Simulation summary

monoclinic Sn₂O₃ in #14, -2.25% equibiaxial strain in (001), other strain components zero | HSE | calculated smallest direct gap: 2.330 eV
ICl3 in P-1, at 6 GPa | PET-OMAD-S+D3(BJ) (machine-learned potential) | lowest optical-branch frequency at the BZ center (negative for an imaginary mode): 66.57 1/cm
Mg2Sc2MoWO8 in C2/m, at 15 GPa | HSE (remark: not the ground state) | average volume per atom: 10.8 Å^3/atom
post-aragonite SrCO3 in Pmmn | GGA-PBEsol (remark: without LO-TO splitting) | highest phonon wavenumber at q = 0 (without LO–TO splitting): 1471 1/cm [expt.: SrCO3 (Pnma): highest zone-centre phonon 1546 cm⁻¹ (298 K, Raman spectroscopy)]
rhombohedral KCuCl₂ in #166 | GGA-PBEsol | calculated energy gap: 3.13 eV
Al3NAs2 in I-4m2, +4.5% biaxial strain in the (001) plane, other dimensions held | GGA-PBEsol | strain energy: 47.41 meV/atom | average in-plane normal stress (+ tensile, − compressive): 8.712 GPa
NbAuLi in Cmme, on the lattice of NbAuAg | GGA-PBEsol | lowest optical-branch frequency at the BZ center (negative for an imaginary mode): 38.91 1/cm
cubic Pt₆CuSb in #225 | HSE | electronic density of states near the Fermi level (within about 0.2 eV): 0.471 states/eV per atom | Hill-averaged shear modulus GH: 57.08 GPa | Young's modulus (Voigt–Reuss–Hill average): 158.2 GPa | c11: 287.9 GPa | c12: 201.8 GPa | c44: 68.95 GPa
cotunnite HfO₂ in #62, +2.4% (001) biaxial strain | GW (G0W0@r²SCAN) | calculated smallest direct gap: 4.954 eV [expt.: unstrained HfO2 (monoclinic, P21/c): smallest direct gap 5.61 eV (powder, 300 K, diffuse reflectance)]
Cd3Zn2Sn in P4/mmm | optB86b-vdW (remark: doubtful: it includes the strain energy of another functional's geometry) | formation energy per atom: 0.08 eV atom⁻¹
SiSe2 in P41212 | GGA-PBEsol | formation energy per atom: -0.14 eV atom⁻¹ [expt.: SiSe2 (phase not stated): formation enthalpy -177.6 kJ/mol (single crystal, 298.15 K, fluorine combustion calorimetry)]
hexagonal NiCN₂ in #187 | GGA-PBEsol | ω_max(Γ) of the simulation cell: 1979 1/cm | largest single-site spin moment (m_max): 1.005 Bohr magnetons